{"compound": "Hf5Fe4Ga", "space_group": "#123", "method": "MACE-MPA-0 (machine-learned potential)", "remark": "without LO-TO splitting", "top zone-centre optical mode [cm^-1]": 233}
{"compound": "Au3Mg", "space_group": "#139", "method": "MACE-MPA-0 (machine-learned potential)", "V/N [A^3/atom]": 17.8, "measured": "Au3Mg (Cmcm): volume = 16.92 Å³/atom (diffraction)"}
{"compound": "LaCuAg3Si2", "space_group": "#38", "system": "biaxial ε_∥ = -1.5%, (001) plane", "method": "PET-OMat-S (machine-learned potential)", "energy relative to the unstrained structure [meV atom⁻¹]": 2.861, "average in-plane normal stress (+ tensile, − compressive) [GPa]": -1.709}
{"compound": "Mg2Pb5S5Se2", "space_group": "R3m", "method": "PBEsol", "V/N [A^3/atom]": 24.1}
{"compound": "TiMnIrPd", "space_group": "#131", "method": "r²SCAN", "V/N [A^3/atom]": 14.7}
{"compound": "Mg2CdGeSe4", "space_group": "#8", "method": "r²SCAN", "density of states within about 0.2 eV of the Fermi energy [states/eV per atom]": 0.021}
{"compound": "YGa3", "space_group": "#139", "method": "PBEsol+SOC", "remark": "doubtful: it includes the strain energy of another functional's geometry", "formation energy from the elements [eV/atom]": -0.52}
{"compound": "Li2Ta2SeTe3", "space_group": "#156", "method": "HSE06", "theoretical smallest valence-to-conduction band gap at the same k-point [eV]": 1.128, "m_h* (harmonic average over directions) [m₀]": 0.676}